Compound; Space group; Method; Remark; Bulk modulus B [GPa]; measured
rock-salt SnSe; Fm-3m; PBE; -; 49; SnSe (GeS-type orthorhombic (Phase I), Pnma): bulk modulus 39.8 GPa (powder, 300 K, EOS fit to synchrotron XRD P-V data)
Cd4Bi6ICl; C2; PET-OMat-S (machine-learned potential); -; 15; -
ordered Ba₀.₅Ca₀.₅MnO₃; P4/mmm, #123; PET-OMat-S (machine-learned potential); not the ground state; 119; -
Mn₂PtPd₅; P4/mmm, #123; PET-OMat-S (machine-learned potential); -; 146; -
CuZn₂O₃; P6₃mc, #186; SevenNet-0 (machine-learned potential); -; 127; -
GaAl2Sb3; P3m1; r2SCAN; -; 55; -
CuSnO₃; Pca2₁, #29; MACE-MPA-0 (machine-learned potential); -; 131; -
LuTl₃; Pm-3m, #221; MACE-MPA-0 (machine-learned potential); -; 51; -
ordered In₀.₅Al₀.₅N; P3m1, #156; MACE-MPA-0 (machine-learned potential); -; 146; -
Al3PAsSb; P3m1; PET-OMat-S (machine-learned potential); -; 62; -
Bi₃SbSe₃Te₃; R3m, #160; PET-MAD-S 1.6+D3(BJ) (machine-learned potential); -; 33; -
chalcopyrite CdSnAs2; I-42d; LDA; -; 59; -
rock-salt HfC; Fm-3m; PBEsol; -; 254; bulk modulus 241 GPa (298 K)
PbGe7; Pmm2; PET-MAD-S 1.6 (machine-learned potential); -; 55; -
HfPtSe₄; P2/m, #10; PET-MAD-S 1.6+D3(BJ) (machine-learned potential); -; 36; -
In4Ga2SbAs5; C2; PET-OMat-S (machine-learned potential); -; 49; -
ordered Na₃OCl₀.₅I₀.₅; P4/mmm, #123; MACE-MPA-0 (machine-learned potential); -; 29; -
BePbAs₂; R3m, #160; PET-MAD-S 1.6 (machine-learned potential); -; 57; -
InGaAl3N5; R3m; MACE-MPA-0 (machine-learned potential); -; 174; -
La3AlB; Pm-3m; PBE; -; 45; -
ZrP; Fm-3m; PBEsol; -; 148; -
YScInN3; Cmcm; PET-OMat-S+D3(BJ) (machine-learned potential); -; 172; -
Mn; Fm-3m; rev-vdW-DF2; -; 287; Mn (α, I-43m): bulk modulus 120 GPa
PtCoSi₄; P4/mmm, #123; SevenNet-l3i5 (machine-learned potential); -; 164; -